{"formula": "Co₃Al", "sg": "Pmmn", "xc": "PBEsol", "density of states N(E) averaged over approximately E_F ± 0.2 eV [states/eV per atom]": 1.235, "degree of spin polarisation around E_F [%]": -64.98, "max. atomic spin moment m_s [μ_B]": 1.251}
{"formula": "La₂AuAgAl₆", "sg": "P4mm", "xc": "PET-OMAD-S (machine-learned potential)", "remark": "without LO-TO splitting", "highest Γ-point phonon frequency [cm-1]": 336}
{"formula": "α-elemental tantalum", "xc": "LDA", "average volume per atom [Å³ per atom]": 17, "experiment": "volume 18.01 Å³/atom (diffraction)"}
{"formula": "tungstia", "sg": "P4̄2₁m", "xc": "PBE", "remark": "doubtful", "hole effective mass (harmonic mean over directions) [m_0]": 1.771}
{"formula": "Na5InGe2", "sg": "P21/m", "case": "+0.8% uniaxial strain along [100]", "xc": "PBEsol", "remark": "doubtful: the average over energy may be far from the value at the Fermi level itself, and can even change the other way", "density of states N(E) averaged over approximately E_F ± 0.4 eV [states/eV per atom]": 0.181}
{"formula": "LiAlC", "sg": "P6₃/mmc", "xc": "PBE+D3(BJ)", "remark": "doubtful", "hole effective mass (harmonic mean over directions) [m_0]": 0.603}
{"formula": "CuFeGe₂O₆", "sg": "C222", "xc": "r2SCAN", "max. atomic spin moment m_s [μ_B]": 3.980}
{"formula": "L12 Pt₃Fe", "xc": "PBEsol", "remark": "not the ground state", "Debye temperature from elastic constants [K]": 305.0}
{"formula": "La₂NiO₄", "sg": "I4/mmm", "xc": "optB86b-vdW", "density of states N(E) averaged over approximately E_F ± 0.2 eV [states/eV per atom]": 0.424, "degree of spin polarisation around E_F [%]": -62.05, "max. atomic spin moment m_s [μ_B]": 0.583, "experiment": "La2NiO4 (phase not stated): ordered moment 1.68 μB (for Ni, neutron diffraction)"}
{"formula": "RbMg₂AsSe", "sg": "I4̄m2", "case": "-0.5% (001) biaxial strain", "xc": "HSE06", "theoretical direct band gap [eV]": 1.476}
{"formula": "HfSSe", "sg": "P3m1", "case": "-1% uniaxial strain along [11-20]", "xc": "r2SCAN", "theoretical band-gap energy [eV]": 0.7}
{"formula": "LaCuSn", "sg": "P6₃/mmc", "xc": "WC", "theoretical band-gap energy [eV]": 0.0}
{"formula": "Co₅Pd₃", "sg": "C2/m", "case": "-4.5% axial strain in the [010] direction", "xc": "vdW-DF-cx", "total magnetic moment per atom [μ_B/atom]": 1.2}
{"formula": "Ni₉Al₃C", "sg": "P4/mmm", "xc": "MACE-MPA-0 (machine-learned potential)", "average volume per atom [Å³ per atom]": 11}
{"formula": "Mn₆InGaC₂", "sg": "Fm3̄m", "case": "ferromagnetic", "xc": "PBEsol", "formation enthalpy [eV atom⁻¹]": -0.1}
{"formula": "Rb4NiAu6Si2", "sg": "R-3m", "xc": "PBE", "total magnetic moment per atom [μ_B/atom]": 0.0}
{"formula": "ordered W₀.₅Mo₀.₅O₃", "sg": "Amm2", "xc": "MACE-MPA-0 (machine-learned potential)", "average volume per atom [Å³ per atom]": 15}
{"formula": "butter of arsenic", "sg": "P2₁2₁2₁", "xc": "GLLB-SC", "theoretical band-gap energy [eV]": 5.9}
{"formula": "WMoGe2Si2", "sg": "Amm2", "xc": "PBE", "density of states N(E) averaged over approximately E_F ± 0.2 eV [states/eV per atom]": 0.153}
{"formula": "LaYAl₂O₆", "sg": "R32", "case": "+1% axial strain in the [0001] direction", "xc": "PBE", "theoretical band-gap energy [eV]": 4.6}
{"formula": "inverse perovskite Sr₃SnO", "xc": "PBEsol", "isotropic shear modulus μ (Hill approximation) [GPa]": 38.76, "polycrystalline Young's modulus (Hill) [GPa]": 91.90, "elastic stiffness coefficient c11 [GPa]": 96.16, "elastic stiffness coefficient c12 [GPa]": 24.98, "elastic stiffness coefficient c44 [GPa]": 41.03, "ν (Hill average)": 0.185}
{"formula": "Cd₂MgS₃", "sg": "P3m1", "xc": "PBEsol", "average volume per atom [Å³ per atom]": 24}
{"formula": "Mn₂V₄O₁₃", "sg": "Fmmm", "xc": "PBE+U", "formation enthalpy [eV atom⁻¹]": -2.1}
{"formula": "CoNi₃B₂", "sg": "Fmm2", "xc": "WC", "density of states N(E) averaged over approximately E_F ± 0.2 eV [states/eV per atom]": 0.721, "degree of spin polarisation around E_F [%]": -14.91, "max. atomic spin moment m_s [μ_B]": 0.556}
{"formula": "W₂MoS₆", "case": "two-dimensional crystal, -0.5% equibiaxial in-plane strain", "xc": "PBE", "strain energy per atom [meV/atom]": 0.819, "mean in-plane stress (σ_xx + σ_yy)/2 (negative in compression) [N/m]": -0.903}
{"formula": "Hf₂TiVO₈", "sg": "Cm", "xc": "PW91", "total magnetic moment per atom [μ_B/atom]": 0.1}
{"formula": "L12 Ni₃Fe", "sg": "Pm3̄m", "xc": "WC", "average volume per atom [Å³ per atom]": 11, "experiment": "volume 11.14 Å³/atom (diffraction)"}
{"formula": "Ta₂NbMoSe₈", "sg": "Imm2", "case": "+1.2% (010) biaxial strain", "xc": "PBE+D3(BJ)", "remark": "doubtful", "density of states N(E) averaged over approximately E_F ± 0.4 eV [states/eV per atom]": 0.583}
{"formula": "GeSb₂SeTe₃", "case": "two-dimensional crystal, +1% equibiaxial in-plane strain", "xc": "PET-OMat-S (machine-learned potential)", "strain energy per atom [meV/atom]": 0.845, "mean in-plane stress (σ_xx + σ_yy)/2 (negative in compression) [N/m]": 0.623}
{"formula": "CrAlO₂Cl₂", "sg": "Pmm2", "case": "-1.5% axial strain in the [010] direction", "xc": "LDA+U", "average volume per atom [Å³ per atom]": 15}
{"formula": "Sb₈Se₆Te₅S", "case": "two-dimensional crystal, +1% equibiaxial in-plane strain", "xc": "HSE06@PBE", "theoretical band-gap energy [eV]": 0.9}
{"formula": "rock-salt NaCl", "sg": "Fm3̄m", "xc": "PBE+D3(BJ)", "remark": "doubtful; without LO-TO splitting", "highest Γ-point phonon frequency [cm-1]": 190, "experiment": "NaCl (Fm-3m): highest zone-centre phonon 164 cm⁻¹ (film, far-infrared transmission)"}